Simulation summary

We ran mTASK on a two-dimensional (2D) nanosheet of BSe [R$\bar{3}$m] (4 layers thick) and found that its spectral absorptance of the suspended film at a wavelength of 589 nm is 0.000 % and its spectral absorptance of the suspended film at a wavelength of 193 nm is 36.05 %.
When TeO$_2$ [Fdd2] is calculated with HSE, the cell volume per atom is 16.4 Å³ per atom. When TeO2 (P41212) is measured, the volume is 14.70 Å³/atom (diffraction).
We ran LDA on a Nb atom occupying a Ta lattice site (NbTa) in SrTa$_2$O$_6$ [P4/mmm] (substituted fraction x = 1/8) (remark: doubtful: it includes the strain energy of another functional's geometry) and found that its energy of substitution is 0.94 eV.
We ran r²SCAN on Hg substituting for Al (site 1 of 3) in Y2Au3Al4Sn [C222] (1 in 12) and found that its energy of substitution is 1.43 eV.
We ran PET-MAD-S 1.6 (machine-learned potential) on a Ga atom occupying a Si lattice site (GaSi) in BaSiSe$_3$ [C2/m] (substituted fraction x = 1/8) and found that its energy of substitution is 0.20 eV.
When a neutral Ba vacancy (VBa) in BaY$_2$O$_4$ [Fd$\bar{3}$m] (28 atoms per supercell) is calculated with r²SCAN, the mean outward NN displacement Δr around the defect is 0.100 angstrom and the largest displacement of a host atom is 0.128 angstrom.
We ran r²SCAN+rVV10 on rutile SnO$_2$ [P4$_2$/mnm] and found that its calculated widest gap in the density of states around E$_F$ is 1.632 eV and its calculated energy separation between the highest filled and lowest empty states is 1.632 eV. Measurements on it find a band gap of 3.6 eV (bulk).
We ran rigid-ion Morse (force field) on MgZnSiGeO$_6$ [Cm] and found that its cell volume per atom is 9.0 Å³ per atom.
We ran LDA on La3NbO7 [C2221] (remark: doubtful: it includes the strain energy of another functional's geometry) and found that its ΔE$_f$ is -3.63 eV atom⁻¹.
We ran r²SCAN on a (110)-oriented slab of MgNbCo$_2$ (approximately 9 Å thick, with Ni on the outermost Co sites) and found that its density of states within about 0.2 eV of the Fermi energy is 0.516 states/eV per atom, its near-E$_F$ spin polarization is 20.16 % and its largest atomic spin magnetic moment is 1.094 μ_B.
We ran r²SCAN0 on Cd4S2SeTe [Amm2] and found that its calculated band-gap energy is 2.14 eV.
We ran r²SCAN on MgZrAg(101) [P4/nmm] (slab thickness = 12.6 Å) and found that its density of states within about 0.2 eV of the Fermi energy is 0.547 states/eV per atom.
We ran WC on a neutral Ti vacancy (VTi) (6-fold site) in Ti$_3$Nb$_2$Al$_2$C$_3$ [R$\bar{3}$m] (40 atoms per supercell) and found that its density of states within about 0.4 eV of the Fermi energy is 0.342 states/eV per atom.
When Co$_6$AlAgCu$_6$ [Pm] is calculated with r²SCAN, the net spin moment is 0.78 μB per atom.
When an Y atom occupying a vanadium lattice site (Y$_{\mathrm{V}}$) (site 1 of 3) in Ba$_5$V$_5$O$_{14}$ [P$\bar{3}$m1] (substituted fraction x = 1/5) is calculated with GGA-PBEsol, the density of states within about 0.4 eV of the Fermi energy is 0.264 states/eV per atom, the near-E$_F$ spin polarization is 79.28 %, the total magnetization of the cell is 5 μ_B and the largest atomic spin magnetic moment is 1.399 μ_B.
When Sc3Ni4Ge4 [Immm] is calculated with r²SCAN, the density of states within about 0.4 eV of the Fermi energy is 0.509 states/eV per atom.
We ran GGA-PBEsol on a neutral Bi-on-S antisite (site 2 of 3) in a sheet of Bi5SbS3Te6 (30-atom cell) (remark: doubtful) and found that its total magnetization of the cell is 0.310 μ_B and its largest atomic spin magnetic moment is 0.059 μ_B.
When a neutral S vacancy in MoTaS2Se2 [P-6m2] (24-atom cell) is calculated with r²SCAN+D3(BJ), the density of states within about 0.4 eV of the Fermi energy is 0.193 states/eV per atom.
When Rh$_4$Ni [I4/mmm] is calculated with r²SCAN, the cell volume per atom is 13.1 Å³ per atom.
When a Pb atom occupying an Al lattice site (PbAl) (next to 3 Co) in CoCuAl$_3$ [R3m] (substituted fraction x = 1/21) is calculated with HSE12, the density of states within about 0.4 eV of the Fermi energy is 0.265 states/eV per atom, the near-E$_F$ spin polarization is -11.03 %, the total magnetization of the cell is 12.38 μ_B and the largest atomic spin magnetic moment is 1.900 μ_B.
When neutral Pd on the Ni site (PdNi) in CoPdNiSi$_6$ [P3m1] (36-atom simulation cell, with respect to the elemental phases) is calculated with r²SCAN, the defect formation energy is 0.72 eV.
We ran HSE on Mo$_3$N$_2$(10$\bar{1}$1) [R$\bar{3}$m] (slab thickness = 7.3 Å) and found that its density of states within about 0.2 eV of the Fermi energy is 0.370 states/eV per atom.
When SnPb$_4$Se$_5$S [C2/m] is calculated with HSE, the density of states within about 0.4 eV of the Fermi energy is 0.199 states/eV per atom.
When TiTaO4 [P21/c] is calculated with MACE-MPA-0 (machine-learned potential), the shear modulus (VRH average) is 76.32 GPa, the Hill-averaged Young's modulus is 202.0 GPa, the Poisson's ratio (Hill) is 0.323, the aggregate compressional wave velocity V$_P$ is 6.439 km s⁻¹, the shear sound speed (polycrystalline) is 3.291 km s⁻¹ and the Θ$_D$ (elastic) is 486.3 K.